Calculated properties

[HSE06 hybrid DFT] Li2Pd3Zn in P4/mmm, no. 123: formation energy = -0.63 eV atom⁻¹
[r2SCAN meta-GGA] GeSi6C7 in R3m, no. 160: average volume per atom = 10.6 Å³/atom
[DFT (PBEsol)] Rb2CsKAg4Te4 in C2/m, no. 12: directional harmonic mean hole mass ⟨1/mh*⟩⁻¹ = 0.116 m0, Voigt–Reuss–Hill shear modulus = 15.04 GPa, E_VRH = 38.04 GPa, highest phonon frequency at q = 0 for the cell used in the calculation = 153.4 1/cm, energy relative to the composition-weighted average of RbKAg2Te2 and RbCsAg2Te2 in their P-3m1 forms = 6.693 meV/atom, VRH Poisson's ratio = 0.265
[DFT (PBEsol)] ScAlPAs in P-4m2: elastic stiffness constant C44 = -4.95 GPa
[HSE06 hybrid DFT] Ba2SnPbO6 in C2/m, no. 12, -1% [100] uniaxial strain: average volume per atom = 14.7 Å³/atom
[r2SCAN meta-GGA] LuSc2InGaN5 in Imm2: formation energy = -1.25 eV atom⁻¹
[r2SCAN meta-GGA] Sc2S3 in R-3c, no. 167, under biaxial strain of +0.8% in the (11-20) plane: lattice constant a = 6.480 Å, lattice constant c = 17.76 Å, ρ_calc = 2.894 g/cm³, average nearest-neighbour interatomic distance = 2.558 Å, minimum distance from S to its nearest neighbors = 2.556 Å, longest S–neighbour distance in the first coordination sphere = 2.631 Å; vs lab value: unstrained Sc2S3 (Fddd): density = 2.89 g/cm³ (pycnometer)
[DFT (PBEsol)] NaPd2H in Fd-3m, no. 227: Voigt–Reuss–Hill shear modulus = 15.19 GPa, E_VRH = 42.81 GPa, elastic stiffness constant C11 = 96.62 GPa, elastic stiffness constant C12 = 69.63 GPa, elastic stiffness constant C44 = 16.44 GPa, VRH Poisson's ratio = 0.409
[r2SCAN meta-GGA] Hf4C2SbP in P-6m2: average volume per atom = 16.2 Å³/atom
[DFT (PBEsol)] ordered In0.5Al0.5S in P-1, no. 2 (remark: doubtful): ε∞ (isotropic average) = 9.778, polarization-averaged long-wavelength refractive index = 3.127
[HSE06 hybrid DFT] Rb2LiIrCl6 in I4/m: average volume per atom = 24.8 Å³/atom
[N12] HgS in Pmmn, no. 59: average volume per atom = 28.4 Å³/atom; vs lab value: HgS (F-43m): volume = 25.05 Å³/atom (diffraction)
[r2SCAN meta-GGA] CdPtSn2O6 in Cmmm, no. 65, at 6 GPa (remark: without LO-TO splitting): highest Γ-point phonon frequency = 760 1/cm
[DFT-LDA] HgPt3Al8 in Pm-3m, no. 221 (remark: doubtful): density of states within about 0.4 eV of the Fermi energy = 0.399 states/eV per atom
[r2SCAN meta-GGA] Al2S3 in Imm2, no. 44: ρ_calc = 2.285 g/cm³, average nearest-neighbour interatomic distance = 2.222 Å, lattice constant a = 3.665 Å, b lattice parameter = 11.13 Å, lattice constant c = 5.350 Å, avg. 1NN shell distance (S site) = 2.264 Å; vs lab value: Al2S3 (hexagonal, P63mc): density = 2.37 g/cm³
[DFT (PBEsol)] HfSnO4 in P21/c, no. 14: lowest optical-branch frequency at the BZ center (negative for an imaginary mode) = 83.53 1/cm
[HISS+SOC] CdIn2PbAs4 in I-42m (remark: doubtful: the gap is so narrow that the bands may be crossed or inverted): calculated smallest valence-to-conduction band gap at the same k-point = 0.100 eV
[DFT (PBEsol)] TiAu4Al in Cmmm, no. 65 (remark: without LO-TO splitting): highest Γ-point phonon frequency = 236 1/cm
[PET-OMat-S (machine-learned potential)] LaCo2GeSi in I4mm, no. 107: bulk modulus B = 107 GPa
[DFT (PBEsol)] SrScF5 in P-1, no. 2, in the SrAuF5 lattice: lowest optical-branch frequency at the BZ center (negative for an imaginary mode) = -184.0 1/cm, ε∞ (isotropic average) = 2.190, polarization-averaged long-wavelength refractive index = 1.480
[DD-r²SCANH] CsNaPH in P3m1, no. 156, at 2 GPa: calculated smallest valence-to-conduction band gap at the same k-point = 3.149 eV
[r2SCAN meta-GGA] monoclinic InTaO4, -1% [010] uniaxial strain: lattice constant a = 4.867 Å, b lattice parameter = 5.741 Å, lattice constant c = 5.175 Å, ρ_calc = 8.265 g/cm³, average nearest-neighbour interatomic distance = 1.961 Å, minimum distance from Ta to its nearest neighbors = 1.890 Å; vs lab value: InTaO4 (wolframite, P2/c): a = 4.826, b = 5.775, c = 5.155 Å (powder XRD, on the paper's own axes)
[HSEsol] CaYSn2 in P4/mmm, no. 123: Voigt–Reuss–Hill shear modulus = 27.67 GPa, E_VRH = 71.22 GPa, elastic stiffness constant C11 = 78.97 GPa, elastic stiffness constant C12 = 39.02 GPa, elastic stiffness constant C13 = 39.07 GPa, elastic stiffness constant C33 = 116.8 GPa
[PET-OMat-S (machine-learned potential)] ordered Cd0.625Hg0.375S in P3m1, no. 156 (remark: without LO-TO splitting): highest Γ-point phonon frequency = 278 1/cm